NdYMgSiO6 in P21, monoclinic | r2SCAN | theoretical density: 5.97 g/cm3
Ca3VO4 in I4/mmm, tetragonal | r²SCAN+U | theoretical density: 3.83 g/cm3 | energy above the convex hull of competing phases: 52 meV atom⁻¹
Ga38As33 in P-4m2 | r²SCAN+rVV10 | ΔH_f: -0.39 eV/atom
ScNi4Sn in F-43m, cubic, compare: elements | RPBE | RPBE equilibrium volume: 14.16 Å³/atom | RPBE formation energy: -0.382 eV/atom; vs observed: volume 13.67 Å³/atom (diffraction)
TiZnSb in P4/nmm, tetragonal | r2SCAN | theoretical density: 6.72 g/cm3 | atomization energy per atom: 3.07 eV/atom | total DOS at the Fermi energy: 0.72 per eV per atom
calcium gadolinium aluminate (CaGdAlO4) in I4mm, tetragonal | r2SCAN | total magnetic moment per atom: 0.00 μ_B/atom
Nb4GeB4 in Immm | r2SCAN | theoretical density: 7.61 g/cm3 | atomization energy per atom: 6.64 eV/atom | total DOS at the Fermi energy: 0.46 per eV per atom
ZFO (ZnFe2O4) in P21/m, monoclinic | r²SCAN+U, with faces that a learned potential relaxed and DFT didn't | E_f (5 nm NP, from slabs relaxed by MLIP, not DFT): -1.525 eV/atom
NbO(AsO4) in P212121 | HSE06 | calculated smallest direct gap: 4.30 eV
Nd28C2O41 in P-1, neutral Nd vacancy | r2SCAN (remark: 4f moments left out) | change in total cell magnetization due to one vacancy: 1 μ_B
Ba3Ca4Ge13 in P21/m, monoclinic | r2SCAN | volume: 25.5 Å³/atom
Hg2CdSe2S in Cmc21, orthorhombic | r²SCAN+rVV10 | volume: 27.6 Å³/atom
Zn2MnFe3O8 in C2/m, monoclinic | r²SCAN+U (remark: the magnetic order is undecided) | total magnetic moment per atom: 0.79 μ_B/atom
CuNi2Se6 in Pnnm, orthorhombic | r2SCAN | calculated E_g: 0.00 eV
OsB in P-6m2 | r2SCAN | theoretical density: 16.18 g/cm3 | energy above the convex hull of competing phases: -16 meV atom⁻¹ | atomization energy per atom: 7.42 eV/atom | total DOS at the Fermi energy: 0.24 per eV per atom
CsSc3Os2Sn in I4/mmm | r2SCAN | modulus of elasticity in shear: 23 GPa | modulus of elasticity in tension: 57 GPa
YIn7O12 in R3 | r2SCAN | total magnetic moment per atom: 0.00 μ_B/atom
AgAu2Al3O6 in Cmcm, orthorhombic | r2SCAN | bulk modulus K: 186 GPa
Zn4In3Ga3As6Te4 in P1, triclinic | r²SCAN+rVV10 | volume: 26.4 Å³/atom
Ba8Bi8AtCl39 in P2, monoclinic | r²SCAN, without spin-orbit coupling, over all directions | m_e*: 0.52 m_e
MgIn2Ti(BO3)4 (112) in P-1, triclinic | r2SCAN | surface energy per unit area: 0.88 J/m2
Bi4TiSi2O12 in I-42d | r2SCAN | volume: 15.1 Å³/atom
GdBi15O16(SO3)8 in P1, triclinic | HSE06 | calculated E_g: 3.79 eV
Be3AlPON4 in P21, monoclinic | r²SCAN+rVV10 | ΔH_f: -1.67 eV/atom
BiMg2VO6 in Pnma, orthorhombic | r2SCAN | total magnetic moment per atom: 0.00 μ_B/atom
Cs4Zn3As2S2 in Cccm, orthorhombic, start: r²SCAN | GW (G0W0 from r²SCAN) | calculated E_g: 2.70 eV
sodium thioantimonate (Na3SbS4) in C2, monoclinic | LDA | total magnetic moment per atom: 0.00 μ_B/atom
TmTa2Pt15Sn2 (001) in P4/mmm, tetragonal | the study of adsorption in HSE06 (starting from r²SCAN's structures) | ΔE_H* (HSE06): -0.71 eV | ΔE_S* (HSE06): -2.18 eV | HSE06 adsorption energy difference ΔE_H* − ΔE_S*: 1.47 eV
Be4Se3S in P-43m, (210) surface | r2SCAN | surface energy per unit area: 1.05 J/m2
CaMg3Ni2H8 in P-1 | HSE06 | calculated E_g: 2.06 eV
MoP2S (001) in P-1, triclinic, slab: large | r2SCAN | energy of hydrogen adsorption with the regularized-restored SCAN (r²SCAN) functional: 0.08 eV | energy of adsorption of OH (r²SCAN meta-GGA): 0.13 eV | r2SCAN adsorption energy of H relative to that of OH: -0.04 eV
Ti8Ge16O47Se in P1, triclinic | HSE06 | calculated E_g: 3.31 eV